Simulation summary

HSEsol gives ordered Si0.5Ge0.5 (space group P-6m2) a calculated smallest direct gap of 0.783 eV. MACE-MPA-0 (machine-learned potential) predicts that NbO3Pb (space group Pm-3m) has a longitudinal speed of sound in a polycrystal of 5.356 km/s, a transverse speed of sound in a polycrystal of 2.370 km/s and an elastic Debye temperature of 330.9 K. PBE+U gives MnNb2O7 (space group Cm) a lattice constant a of 20.38 Å, a lattice constant b of 3.876 Å, a lattice constant c of 12.01 Å and a β of the conventional cell of 120.6 °. DFT-LDA gives ordered Ga0.5Al0.5N (space group P3m1) a volume of 11 Å³/atom. GGA-PBE gives Au2LiMn (space group Fm-3m) (at 2 GPa) a density of states within about 0.2 eV of the Fermi level of 0.445 states/eV per atom, a mean Fermi velocity of 7.932 10⁵ m/s, a spin polarisation near the Fermi level of -36.43 % and a largest spin moment on one atom of 4.235 μB. BLYP predicts that Cu6SnSb (space group Pmm2) (-1.5% uniaxial strain along [001]) (remark: doubtful: it relaxed to a cell whose proportions differ from the given one's by over 8%) has a volume of 16 Å³/atom. Stillinger-Weber (force field) predicts that Cd5S2Se2Te (space group I-4m2) (remark: without LO-TO splitting) has a top optical phonon of 372 cm-1. DFT-LDA predicts that Pb4S2SnTe3 (space group C2/m) (-0.5% biaxial strain in the (001) plane) has an energy relative to the unstrained cell of 0.484 meV/atom and a mean in-plane stress, positive in tension of -0.556 GPa. PBE+D3(BJ) predicts that ordered W0.75Mo0.25Se2 (space group Cmcm) has a volume of 20 Å³/atom. GGA-PBEsol gives ScSi4Sn3 (space group Pm-3m) (-1.5% biaxial strain in the (001) plane) a calculated band gap of 0.0 eV. r²SCAN gives AlCu2Pt (space group Cmmm) a calculated band gap of 0.0 eV. DFT-LDA predicts that Pd2Si (space group P63/mmc) has a volume of 14 Å³/atom. As measured, Pd2Si (P-62m) has a volume of 13.94 Å³/atom (diffraction). PW91 gives Ga2InN3 (space group P3m1) (+6.75% shear strain between [11-20] and [0001]) a hole mass (harmonic mean over directions) of 0.320 m_e. AM05 gives Pd3Ni5 (space group Pm) a net moment of 0.5 μB/atom. PBE+D3(BJ) gives MoS4V (space group P-6m2) (-0.8% biaxial strain in the (0001) plane) a lattice constant a of 3.119 Å, a lattice constant c of 11.86 Å, a density of 4.573 g/cm³, a mean distance to the nearest neighbour of 2.364 Å, a shortest distance from S to its first shell of neighbours of 2.335 Å and a longest distance from S to its first shell of neighbours of 2.392 Å. GGA-PBEsol predicts that As2GaSc (space group P3m1) has a hole mass (harmonic mean over directions) of 0.192 m_e. GGA-PBE gives Mo2P4TaW (space group Pmm2) a lattice constant a of 3.260 Å, a lattice constant b of 6.470 Å, a lattice constant c of 11.31 Å, a density of 9.477 g/cm³ and a mean distance to the nearest neighbour of 2.473 Å. r²SCAN gives Na2FeGaF7 (space group Imma) a largest spin moment on one atom of 3.690 μB. PET-OMat-S (machine-learned potential) gives orthorhombic Al6Mn an energy of formation of -0.2 eV/atom. Measurements on Al6Mn (Cmcm) find a formation enthalpy of -21.6 kcal/mol (298 K). r²SCAN predicts that HfN4TiZr2 (space group P2/m) has an energy of formation of -2.0 eV/atom. GGA-PBEsol gives AsBiGaIn (space group Pmm2) (on the lattice of InGaAsSb) a bulk modulus of 60 GPa. GGA-PBEsol predicts that LaLuO3 (space group I4/mcm) has an energy of formation of -3.6 eV/atom. PET-OMat-S (machine-learned potential) gives Al6NbTi (space group P4/mmm) a volume of 16 Å³/atom. PBE+D3(BJ) predicts that Mo2NbS8W (space group P3m1) (+1% biaxial strain in the (0001) plane) has an energy relative to the unstrained cell of 2.683 meV/atom and a mean in-plane stress, positive in tension of 2.634 GPa. TPSS predicts that AuCl2Na (space group P4/mmm) (on the lattice of NaAgCl2) (remark: doubtful) has a density of states within about 0.2 eV of the Fermi level of 0.138 states/eV per atom. MACE-MPA-0 (machine-learned potential) gives Al3AsGa2Sb4 (space group R3m) a lowest optical phonon at the zone centre (negative if imaginary) of 35.82 cm⁻¹. PET-OMAD-S (machine-learned potential) gives ZrPbS (space group P4/nmm) (-4.5% biaxial strain in the (001) plane, other dimensions held) an energy relative to the unstrained cell of 79.78 meV/atom and a mean in-plane stress, positive in tension of -15.10 GPa. optB88-vdW gives C2SiTa (space group P-4m2) a density of states within about 0.2 eV of the Fermi level of 0.541 states/eV per atom and a mean Fermi velocity of 3.948 10⁵ m/s. GGA-PBE gives InMo6Se8 Chevrel phase (-1% biaxial strain in the (0001) plane) a density of states within about 0.4 eV of the Fermi level of 0.531 states/eV per atom. r²SCAN predicts that ordered Ta0.4Nb0.6N (space group R-3m) (at 10 GPa) has a calculated band gap of 0.0 eV. GGA-PBE predicts that C6Er2HfMn20 (space group Fm-3m) has an energy of formation of 0.0 eV/atom. MACE-MPA-0 (machine-learned potential) predicts that CN2Nb2Zr (space group I4/mmm) (+3% biaxial strain in the (110) plane, other dimensions held) has an energy relative to the unstrained cell of 40.24 meV/atom and a mean in-plane stress, positive in tension of 16.81 GPa.